First-principles data

rVV10 gives SbNbS4 (space group P-6m2) a unit-cell edge length a of 3.502 Å and a lattice constant c of 12.32 Å.

HSE06 predicts that Pb4HfZrTi2O12 (space group I4mm) has a calculated band-gap energy of 3.5 eV.

PBEsol predicts that the point defect V_N[0] (site 3 of 4) in ordered Ta0.375Nb0.625N (space group Pm) (32-atom cell) has a mean outward relaxation of the nearest neighbours around the defect of -0.005 Å and a greatest distance moved by any host atom of 0.043 Å.

LDA predicts that karelianite (V2O3) (remark: doubtful) has a density of states within about 0.2 eV of the Fermi energy of 0.382 states/eV per atom and a spin polarisation of the electronic states near the Fermi level of 8.55 %.

LDA gives the point defect V_Ti[0] (site 1 of 2) in BaSrTi2O6 (space group Cm) (30-atom cell) a M_tot per cell of 3.998 μ_B and a max. atomic spin moment ms of 0.452 μ_B.

r2SCAN gives a neutral O vacancy in rhombohedral BiFeO3 (space group R3c) (40-atom cell, from the pure elements) a formation energy E_f of 3.9 eV.

revPBE+D3(BJ) predicts that the (110) surface of SnSeS (space group Imma) (5.3 Å film) (remark: doubtful: it includes the strain energy of another functional's geometry) has a surface energy γ of 0.6 J/m².

r2SCAN gives Zn substituting for In in AlIn2GaO6 (space group P-6m2) (1 in 6) a ΔE_sub of 2.7 eV.

r2SCAN predicts that the (110) surface of PdNiSi2 (space group Pmm2) (4.6 Å film) has an E_vac − EF of 4.9 eV.

MACE-MPA-0 (machine-learned potential) predicts that ordered Ta0.5Nb0.5C (space group P-6m2) has an E_form of -0.2 eV per atom.

PBE gives the (11-20) surface of PtNiAl3 (space group P3m1) (4.1 Å film) an avg. NN distance rNN of 2.493 Å, a geometric slab thickness excluding atomic radii of 2.175 Å and a shortest interatomic distance of 2.478 Å.

r2SCAN+D4 predicts that the (111) surface of AuBi2 (space group Fm-3m) (8.2 Å film) has a density of states within about 0.2 eV of the Fermi energy of 0.425 states/eV per atom.

PBE+D3 predicts that the (11-20) surface of CaZn2As2 (space group P-3m1) (4.2 Å film) has an electron affinity χ of 3.2 eV.

PBEsol gives a (100) film of ordered PtGe0.5Si0.5 (about 10 Å thick ({110} on the underlying tetragonal axes)) a unit-cell edge length a of 4.905 Å, a unit-cell parameter b of 5.003 Å, an avg. NN distance rNN of 2.448 Å and a separation of the outermost nuclei along the surface normal of 7.656 Å.

HSE06 predicts that a sheet of In2SeS (space group P-3m1) (3 layers) has a calculated direct band gap of 1.837 eV.

PBEsol+D3 gives AgBS2 (space group I-42d) an elastic stiffness constant C11 of 166.6 GPa, an elastic stiffness constant C12 of 98.07 GPa, an elastic stiffness constant C13 of 98.58 GPa and an elastic stiffness constant C33 of 124.2 GPa.

PET-OMAD-S (machine-learned potential) predicts that GeSi2C2Sn (space group Cm) has a lowest Γ-point phonon frequency excluding acoustic modes (imaginary reported as negative) of 115.3 cm⁻¹.

PBEsol predicts that In6AlGaSe8 (space group P-42m) has a crystallographic density Dx of 5.753 g/cc, an avg. NN distance rNN of 2.663 Å, a unit-cell edge length a of 7.929 Å, a lattice constant c of 6.508 Å, a mean interatomic distance between gallium and its 4 nearest neighbouring atoms of 2.446 Å and a mean interatomic distance between aluminum and its 4 nearest neighbouring atoms of 2.428 Å.

PBEsol gives the (101) surface of CuAl2-type AgIn2 (10.8 Å film) an E_vac − EF of 4.1 eV.

HSE06@PBE predicts that the (11-20) surface of PbSnSTe (space group R3m) (4.4 Å film) has an IP of 5.1 eV.

optB86b-vdW predicts that a neutral Nb vacancy (next to 2 C and 2 O) in Nb2CO2Se (space group P21) (24-atom cell, from the pure elements) (remark: doubtful: it includes the strain energy of another functional's geometry) has a formation energy E_f of 3.8 eV.

AM05 gives LaSe (space group Immm) a density of states within about 0.4 eV of the Fermi energy of 0.549 states/eV per atom.

AM05 predicts that the point defect C_N in Zr2AlN MAX phase (1 in 8) has a density of states within about 0.4 eV of the Fermi energy of 0.376 states/eV per atom.

PBE predicts that the (0001) surface of beta-Sn3N4 (3.5 Å film) has an IP of 6.1 eV. In the lab, Sn3N4 (Fd-3m) shows an ionisation energy of 5.9 eV (film).

PBE gives the (100) surface of ZrGa3 (space group I4/mmm) (3.9 Å film) an avg. NN distance rNN of 2.671 Å, a geometric slab thickness excluding atomic radii of 2.190 Å and a shortest interatomic distance of 2.628 Å.

RPBE gives the point defect Nb_Ti (next to 6 Al and 8 Ti) in Ti4MoAl3 (space group Cm) (under -3% of biaxial strain in the (100) plane (on the ordered crystal's own axes), 25% Nb) a density of states within about 0.4 eV of the Fermi energy of 0.852 states/eV per atom.

PBEsol predicts that BaCaZrHfO6 (space group F-43m) has a mean atomic volume of 14 Å^3/atom.

PET-OMat-S+D3(BJ) (machine-learned potential) predicts that In4Sb4SeSTe10 (space group P1) has a mean atomic volume of 30 Å^3/atom.

HSE06@PBE predicts that rhombohedral LaAlO3 has a calculated band-gap energy of 5.8 eV. In the lab, it shows a band gap of 5.6 eV (perovskite).

LDA predicts that the (001) surface of Mg3Ru2 (space group P4132) (7.0 Å film) has a density of states within about 0.2 eV of the Fermi energy of 0.528 states/eV per atom.

LDA gives a sheet of Mo2S3Se (space group Pm) (4 layers) (remark: doubtful: the gap is so narrow that the bands may be crossed or inverted) a calculated band-gap energy of 0.1 eV. As measured, Mo2S3Se (alloy, P63/mmc) has an optical gap of 1.79 eV (1 layer, photoluminescence).

HSEsol predicts that the (11-20) surface of InAl2P3 (space group P3m1) (7.9 Å film) has an electron affinity χ of 4.1 eV.